DFT results

YAl(BO₃)₂ (R3̄), temperature: 300, grain: 20; Boltzmann equation in r2SCAN; κl,avg (300 K, phonon BTE, r2SCAN) 11.65 W m-1 K-1; lowest principal lattice thermal conductivity at room temperature from the phonon Boltzmann equation with r2SCAN force constants 9.88 W m-1 K-1; ratio of maximum to minimum directional lattice thermal conductivity at room temperature from the Boltzmann transport equation with the r2SCAN functional 1.27; mean relative phonon linewidth at room temperature (BTE, r2SCAN) 1.33 %; fraction of the phonon thermal conductivity carried by interband tunneling at room temperature (r2SCAN BTE) 3.21 %; mean phonon thermal conductivity κph at room temperature and 20 nm grain size calculated with the r2SCAN functional 4.8 W m-1 K-1
half-Heusler TaFeSb, temperature: 300; Boltzmann equation in r2SCAN; κl,avg (300 K, phonon BTE, r2SCAN) 31.02 W m-1 K-1; lowest principal lattice thermal conductivity at room temperature from the phonon Boltzmann equation with r2SCAN force constants 31.02 W m-1 K-1; ratio of maximum to minimum directional lattice thermal conductivity at room temperature from the Boltzmann transport equation with the r2SCAN functional 1.00; mean relative phonon linewidth at room temperature (BTE, r2SCAN) 0.40 %; fraction of the phonon thermal conductivity carried by interband tunneling at room temperature (r2SCAN BTE) 0.00 %; vs experiment: thermal conductivity = 8.8 W/(m K) (polycrystal, 295 K, laser flash)
RhSbTe (P2₁3), temperature: 300; Boltzmann equation in r2SCAN; κl,avg (300 K, phonon BTE, r2SCAN) 16.40 W m-1 K-1; lowest principal lattice thermal conductivity at room temperature from the phonon Boltzmann equation with r2SCAN force constants 16.40 W m-1 K-1; ratio of maximum to minimum directional lattice thermal conductivity at room temperature from the Boltzmann transport equation with the r2SCAN functional 1.00; mean relative phonon linewidth at room temperature (BTE, r2SCAN) 0.24 %; fraction of the phonon thermal conductivity carried by interband tunneling at room temperature (r2SCAN BTE) 1.00 %
Ba7Cd2Zn4Hf4O21 (I-4m2), temperature: 300; Boltzmann equation in r2SCAN; κl,avg (300 K, phonon BTE, r2SCAN) 1.47 W m-1 K-1; lowest principal lattice thermal conductivity at room temperature from the phonon Boltzmann equation with r2SCAN force constants 1.41 W m-1 K-1; ratio of maximum to minimum directional lattice thermal conductivity at room temperature from the Boltzmann transport equation with the r2SCAN functional 1.06; mean relative phonon linewidth at room temperature (r2SCAN) 3.4 %; fraction of the phonon thermal conductivity carried by interband tunneling at room temperature (r2SCAN BTE) 27.37 %
Be₂GeO₄ (I4̄2d), temperature: 300; Boltzmann equation in r2SCAN; κl,avg (300 K, phonon BTE, r2SCAN) 50.61 W m-1 K-1; lowest principal lattice thermal conductivity at room temperature from the phonon Boltzmann equation with r2SCAN force constants 49.78 W m-1 K-1; ratio of maximum to minimum directional lattice thermal conductivity at room temperature from the Boltzmann transport equation with the r2SCAN functional 1.02; mean relative phonon linewidth at room temperature (BTE, r2SCAN) 0.40 %; fraction of the phonon thermal conductivity carried by interband tunneling at room temperature (r2SCAN BTE) 1.00 %
KTaO₃ (potassium metatantalate) (Pm3̄m), temperature: 300; Boltzmann equation in r2SCAN; κl,avg (300 K, phonon BTE, r2SCAN) 9.43 W m-1 K-1; lattice thermal conductivity along the least conductive direction at room temperature (r2SCAN) 9.40 W m-1 K-1; ratio of maximum to minimum directional lattice thermal conductivity at room temperature from the Boltzmann transport equation with the r2SCAN functional 1.00; mean relative phonon linewidth at room temperature (BTE, r2SCAN) 2.75 %; fraction of the phonon thermal conductivity carried by interband tunneling at room temperature (r2SCAN BTE) 6.93 %; vs experiment: thermal conductivity = 13.1 W/(m K) (300 K)
ScAlF₆ (R3̄), temperature: 300; Boltzmann equation in r2SCAN; κl,avg (300 K, phonon BTE, r2SCAN) 5.76 W m-1 K-1; lattice thermal conductivity along the least conductive direction at room temperature (r2SCAN) 5.20 W m-1 K-1; ratio of maximum to minimum directional lattice thermal conductivity at room temperature from the Boltzmann transport equation with the r2SCAN functional 1.33; mean relative phonon linewidth at room temperature (BTE, r2SCAN) 2.15 %; fraction of the phonon thermal conductivity carried by interband tunneling at room temperature (r2SCAN BTE) 7.29 %
calcite-type ScBO3 (R-3c), temperature: 300; Boltzmann equation in r2SCAN; κl,avg (300 K, phonon BTE, r2SCAN) 17.94 W m-1 K-1; lowest principal lattice thermal conductivity at room temperature from the phonon Boltzmann equation with r2SCAN force constants 17.15 W m-1 K-1; ratio of maximum to minimum directional lattice thermal conductivity at room temperature from the Boltzmann transport equation with the r2SCAN functional 1.07; mean relative phonon linewidth at room temperature (BTE, r2SCAN) 1.10 %; fraction of the phonon thermal conductivity carried by interband tunneling at room temperature (r2SCAN BTE) 2.00 %; vs experiment: thermal conductivity = 23 W/(m K) (along c, 300 K, absolute steady-state longitudinal heat flow)
calcite-type aluminium orthoborate, temperature: 300; Boltzmann equation in r2SCAN; κl,avg (300 K, phonon BTE, r2SCAN) 44.32 W m-1 K-1; lowest principal lattice thermal conductivity at room temperature from the phonon Boltzmann equation with r2SCAN force constants 42.53 W m-1 K-1; ratio of maximum to minimum directional lattice thermal conductivity at room temperature from the Boltzmann transport equation with the r2SCAN functional 1.06; mean relative phonon linewidth at room temperature (BTE, r2SCAN) 0.55 %; fraction of the phonon thermal conductivity carried by interband tunneling at room temperature (r2SCAN BTE) 1.03 %
Zn₂AuInTe₄ (I4̄2m), temperature: 300; Boltzmann equation in r2SCAN; κl,avg (300 K, phonon BTE, r2SCAN) 1.03 W m-1 K-1; lowest principal lattice thermal conductivity at room temperature from the phonon Boltzmann equation with r2SCAN force constants 0.82 W m-1 K-1; ratio of maximum to minimum directional lattice thermal conductivity at room temperature from the Boltzmann transport equation with the r2SCAN functional 1.37; mean relative phonon linewidth at room temperature (BTE, r2SCAN) 4.28 %; fraction of the phonon thermal conductivity carried by interband tunneling at room temperature (r2SCAN BTE) 9.12 %
normal spinel magnesium gallium oxide, temperature: 300; Boltzmann equation in r2SCAN; κl,avg (300 K, phonon BTE, r2SCAN) 22.40 W m-1 K-1; lowest principal lattice thermal conductivity at room temperature from the phonon Boltzmann equation with r2SCAN force constants 22.40 W m-1 K-1; ratio of maximum to minimum directional lattice thermal conductivity at room temperature from the Boltzmann transport equation with the r2SCAN functional 1.00; mean relative phonon linewidth at room temperature (BTE, r2SCAN) 1.43 %; fraction of the phonon thermal conductivity carried by interband tunneling at room temperature (r2SCAN BTE) 3.59 %; vs experiment: thermal conductivity = 16.26 W/(m K) (spinel, single crystal, 298 K)
TlHg3Cd3GeAs3Se12 (R3), temperature: 300; Boltzmann equation in r2SCAN+rVV10; κl,avg (300 K, phonon BTE, r2SCAN) 0.19 W m-1 K-1; lowest principal lattice thermal conductivity at room temperature from the phonon Boltzmann equation with r2SCAN force constants 0.18 W m-1 K-1; ratio of maximum to minimum directional lattice thermal conductivity at room temperature from the Boltzmann transport equation with the r2SCAN functional 1.18; average frequency-normalised phonon broadening at room temperature from r2SCAN including dispersion interactions 7.1 %; proportion of κ_lat due to interband phonon tunnelling at room temperature (r2SCAN with vdW interactions) 73 %
AlSi₂P (R3m), temperature: 300, grain: 20; Boltzmann equation in r2SCAN+rVV10; κl,avg (300 K, phonon BTE, r2SCAN) 95.19 W m-1 K-1; lowest principal lattice thermal conductivity at room temperature from the phonon Boltzmann equation with r2SCAN force constants 88.66 W m-1 K-1; ratio of maximum to minimum directional lattice thermal conductivity at room temperature from the Boltzmann transport equation with the r2SCAN functional 1.11; mean relative phonon linewidth at room temperature (BTE, r2SCAN) 0.32 %; fraction of the phonon thermal conductivity carried by interband tunneling at room temperature (r2SCAN BTE) 0.14 %; average κ_lat (r2SCAN+vdW, 300 K, grain size 20 nm) 13.41 W m-1 K-1
CoAlO₃ (R3c), temperature: 300; Boltzmann equation in r2SCAN; κl,avg (300 K, phonon BTE, r2SCAN) 60.35 W m-1 K-1; lowest principal lattice thermal conductivity at room temperature from the phonon Boltzmann equation with r2SCAN force constants 56.30 W m-1 K-1; ratio of maximum to minimum directional lattice thermal conductivity at room temperature from the Boltzmann transport equation with the r2SCAN functional 1.22; mean relative phonon linewidth at room temperature (BTE, r2SCAN) 0.39 %; fraction of the phonon thermal conductivity carried by interband tunneling at room temperature (r2SCAN BTE) 0.37 %
Li₂HfTiIr₂GeSi (R3m), temperature: 300; Boltzmann equation in r2SCAN; κl,avg (300 K, phonon BTE, r2SCAN) 10.13 W m-1 K-1; lowest principal lattice thermal conductivity at room temperature from the phonon Boltzmann equation with r2SCAN force constants 8.97 W m-1 K-1; ratio of maximum to minimum directional lattice thermal conductivity at room temperature from the Boltzmann transport equation with the r2SCAN functional 1.19; mean relative phonon linewidth at room temperature (BTE, r2SCAN) 0.68 %; fraction of the phonon thermal conductivity carried by interband tunneling at room temperature (r2SCAN BTE) 1.23 %
KNaAl₂Sb₈ (Pmn2₁), temperature: 300; Boltzmann equation in r2SCAN+rVV10; κl,avg (300 K, phonon BTE, r2SCAN) 0.88 W m-1 K-1; lowest principal lattice thermal conductivity at room temperature from the phonon Boltzmann equation with r2SCAN force constants 0.44 W m-1 K-1; ratio of maximum to minimum directional lattice thermal conductivity at room temperature from the Boltzmann transport equation with the r2SCAN functional 3.89; mean relative phonon linewidth at room temperature (BTE, r2SCAN) 2.91 %; fraction of the phonon thermal conductivity carried by interband tunneling at room temperature (r2SCAN BTE) 11.35 %